DFT results

Formula, Symmetry, System, Theory, Remark, Result, experiment
hexagonal La1 Se2 Te2 V1, "P-6m2, hexagonal", -, PBE+D3(BJ), -, volumetric mass density 6.130 g/cc; average nearest-neighbor distance 2.861 angstrom; lattice parameter a 4.010 angstrom; c lattice constant 11.73 angstrom; average La-site bond length (6 nearest neighbors) 2.960 angstrom, -
trigonal Au2 Ge1 In1 La2, "P3m1, trigonal", -, DFT (PBE), -, volumetric mass density 9.322 g/cc; average nearest-neighbor distance 2.895 angstrom; lattice parameter a 4.689 angstrom; c lattice constant 8.037 angstrom; average In-site bond length (3 nearest neighbors) 2.751 angstrom, -
L21 VMn2Si, -, -, DFT (PBEsol), -, volumetric mass density 7.145 g/cc; average nearest-neighbor distance 2.425 angstrom; lattice parameter a 5.600 angstrom; average Si-site bond length (8 nearest neighbors) 2.425 angstrom, -
Ag2Ga2SSe3, P3m1, -, PBE+D3(BJ), -, volumetric mass density 5.281 g/cc; average nearest-neighbor distance 2.462 angstrom; lattice parameter a 3.800 angstrom; c lattice constant 15.69 angstrom; average Ag-site bond length (4 nearest neighbors) 2.561 angstrom, -
tetragonal Au1 K1 Na2 O2, "I4mm, tetragonal", -, DFT (PBEsol), -, volumetric mass density 4.777 g/cc; average nearest-neighbor distance 2.196 angstrom; lattice parameter a 4.435 angstrom; c lattice constant 11.10 angstrom; average Au-site bond length (2 nearest neighbors) 1.999 angstrom, -
hexagonal Al1 C2 Ge1 Ta4, "P-6m2, hexagonal", -, DFT (PBE), -, volumetric mass density 12.20 g/cc; average nearest-neighbor distance 2.343 angstrom; lattice parameter a 3.161 angstrom; c lattice constant 13.33 angstrom; average Ta-site bond length (3 nearest neighbors) 2.194 angstrom, -
TlTiOSe, Pmm2, -, DFT (PBEsol), -, volumetric mass density 6.505 g/cc; average nearest-neighbor distance 2.311 angstrom; lattice parameter a 3.360 angstrom; unit cell dimension b 3.374 angstrom; c lattice constant 7.818 angstrom, -
pyrochlore Bi2Sn2O7, "Fd-3m, cubic", +2% uniaxial strain along [001], DFT (PBE), -, volumetric mass density 8.136 g/cc; average nearest-neighbor distance 2.163 angstrom; minimum first-shell distance around Bi 2.334 angstrom; maximum distance from Bi to its first-shell neighbors 2.641 angstrom; mean lateral strain ε_lat -0.556 %, -
cubic B1 La1 Sc3, "Pm-3m, cubic", -, DFT-LDA, -, volumetric mass density 4.434 g/cc; average nearest-neighbor distance 2.567 angstrom; lattice parameter a 4.741 angstrom; average B-site bond length (6 nearest neighbors) 2.371 angstrom, -
cubic HfO2, -, -, DFT-LDA, -, volumetric mass density 11.29 g/cc, density 10.43 g/cm³ (cubic)
In2SeS, R3m, -, r2SCAN+D3(BJ), -, volumetric mass density 5.058 g/cc; average nearest-neighbor distance 2.583 angstrom; lattice parameter a 3.947 angstrom; average In-site bond length (4 nearest neighbors) 2.634 angstrom, -
rhombohedral As1 I1 Mg2, "R3m, rhombohedral", -, DFT (PBE), -, volumetric mass density 3.140 g/cc; average nearest-neighbor distance 2.632 angstrom; lattice parameter a 4.461 angstrom; c lattice constant 23.05 angstrom; average I-site bond length (4 nearest neighbors) 3.120 angstrom, -
tetragonal O6 Pb2 Ti1 Zr1, "P4mm, tetragonal", -, DFT (PBE), doubtful, volumetric mass density 7.560 g/cc, -
rhombohedral Al2 In2 N5 Sc1, "R3m, rhombohedral", -, DFT (PBEsol), -, volumetric mass density 5.021 g/cc; average nearest-neighbor distance 1.983 angstrom; lattice parameter a 3.325 angstrom; c lattice constant 41.29 angstrom; average Sc-site bond length (4 nearest neighbors) 2.064 angstrom, -
CuZn7O8, Amm2, -, DFT (PBEsol), -, volumetric mass density 5.757 g/cc; average nearest-neighbor distance 1.957 angstrom; lattice parameter a 3.213 angstrom; unit cell dimension b 12.87 angstrom; c lattice constant 9.056 angstrom; average Cu-site bond length (4 nearest neighbors) 1.962 angstrom, -
hexagonal Co1 Nb1 Se4, "P-6m2, hexagonal", -, rev-vdW-DF2, -, volumetric mass density 6.408 g/cc; average nearest-neighbor distance 2.495 angstrom; lattice parameter a 3.415 angstrom; c lattice constant 12.00 angstrom; average Co-site bond length (6 nearest neighbors) 2.390 angstrom, -
tetragonal Al1 C2 Hf1, "P4/mmm, tetragonal", -, DFT (PBEsol), -, volumetric mass density 8.445 g/cc; average nearest-neighbor distance 2.220 angstrom; lattice parameter a 3.188 angstrom; c lattice constant 4.440 angstrom; average Al-site bond length (6 nearest neighbors) 2.243 angstrom, -
trigonal Au2 Ge2 Te5, "P-3m1, trigonal", P-3m1 order with 14% unlike pairs, rVV10, -, volumetric mass density 7.757 g/cc; average nearest-neighbor distance 2.858 angstrom; lattice parameter a 4.194 angstrom; c lattice constant 33.08 angstrom, -
orthorhombic Co3 Ge2 Pd2 Si3, "Cmmm, orthorhombic", -, DFT (PBEsol), -, volumetric mass density 7.782 g/cc; average nearest-neighbor distance 2.367 angstrom; lattice parameter a 3.794 angstrom; unit cell dimension b 26.55 angstrom; c lattice constant 2.623 angstrom; average Co-site bond length (8 nearest neighbors) 2.431 angstrom, -
YPb2NbO6, Amm2, -, DFT (PBEsol), -, volumetric mass density 7.447 g/cc; average nearest-neighbor distance 2.044 angstrom; lattice parameter a 8.034 angstrom; unit cell dimension b 6.113 angstrom; c lattice constant 6.285 angstrom; average Y-site bond length (6 nearest neighbors) 2.225 angstrom, -
ZrWSb2O2, Cm, -, DFT (PBE), -, volumetric mass density 6.827 g/cc; average nearest-neighbor distance 2.239 angstrom; lattice parameter a 19.55 angstrom; unit cell dimension b 3.723 angstrom; c lattice constant 7.900 angstrom; cell angle beta (conventional cell) 111.3 degrees, -
tetragonal P1 Sb1 Te2 Th2, "P-4m2, tetragonal", -, r2SCAN meta-GGA, -, volumetric mass density 8.487 g/cc; average nearest-neighbor distance 3.154 angstrom; lattice parameter a 4.341 angstrom; c lattice constant 9.053 angstrom; average Sb-site bond length (8 nearest neighbors) 3.098 angstrom, -
rhombohedral Ba1 Mn1 O2, "R-3m, rhombohedral", -, DFT (PBE), -, volumetric mass density 5.857 g/cc; average nearest-neighbor distance 2.445 angstrom; lattice parameter a 3.575 angstrom; c lattice constant 17.24 angstrom; average Ba-site bond length (6 nearest neighbors) 2.687 angstrom, -
CdIn2S4, Fd-3m, -, DFT (PBEsol), -, volumetric mass density 4.892 g/cc; average nearest-neighbor distance 2.550 angstrom; lattice parameter a 10.85 angstrom; average Cd-site bond length (4 nearest neighbors) 2.523 angstrom, "density 4.93 g/cm³ (spinel), a = 10.797 Å"
rhombohedral Ge1 Hf1 N2, "R-3m, rhombohedral", -, DFT (PBE), -, volumetric mass density 8.943 g/cc; average nearest-neighbor distance 2.289 angstrom; lattice parameter a 3.253 angstrom; c lattice constant 16.97 angstrom; average Hf-site bond length (6 nearest neighbors) 2.220 angstrom, -
orthorhombic I, "Fmmm, orthorhombic", at 2 GPa, PBE+D3(BJ), -, volumetric mass density 5.798 g/cc; average nearest-neighbor distance 3.150 angstrom; average I-site bond length (3 nearest neighbors) 3.150 angstrom, "I (I2 molecular solid, Cmce) at ambient pressure: density 4.93 g/cm³ (298 K)"
orthorhombic O6 Pb1 Sr2 Zr1, "Pmm2, orthorhombic", -, DFT (PBEsol), -, volumetric mass density 6.443 g/cc; average nearest-neighbor distance 2.166 angstrom; lattice parameter a 4.148 angstrom; unit cell dimension b 8.310 angstrom; c lattice constant 4.259 angstrom; average Pb-site bond length (5 nearest neighbors) 2.108 angstrom, -
trigonal S1 Te1 Ti1, "P3m1, trigonal", -, rev-vdW-DF2, -, volumetric mass density 5.071 g/cc; average nearest-neighbor distance 2.601 angstrom; lattice parameter a 3.527 angstrom; c lattice constant 12.61 angstrom; average Ti-site bond length (6 nearest neighbors) 2.602 angstrom, -
orthorhombic La1 Sr1, "Cmmm, orthorhombic", -, DFT (PBEsol), -, volumetric mass density 4.549 g/cc; average nearest-neighbor distance 3.716 angstrom; lattice parameter a 4.151 angstrom; unit cell dimension b 6.164 angstrom; c lattice constant 6.463 angstrom; average La-site bond length (8 nearest neighbors) 3.778 angstrom, -
cubic Ba1 Hf1 O6 Sr1 Zr1, "F-43m, cubic", -, DFT (PBE), -, volumetric mass density 6.694 g/cc; average nearest-neighbor distance 2.260 angstrom; lattice parameter a 8.369 angstrom; average Zr-site bond length (6 nearest neighbors) 2.102 angstrom, -
Na3SbS3, R3c, -, DFT (PBEsol), -, volumetric mass density 3.034 g/cc; average nearest-neighbor distance 2.618 angstrom; lattice parameter a 11.55 angstrom; c lattice constant 8.153 angstrom; average Na-site bond length (3 nearest neighbors) 2.852 angstrom, -
orthorhombic As1 Bi1 Hg5 P2 Zn1, "Amm2, orthorhombic", -, DFT (PBEsol), -, volumetric mass density 9.494 g/cc; lattice parameter a 7.254 angstrom; unit cell dimension b 8.148 angstrom; c lattice constant 8.370 angstrom; mean first-shell distance at the Hg site 2.739 angstrom, -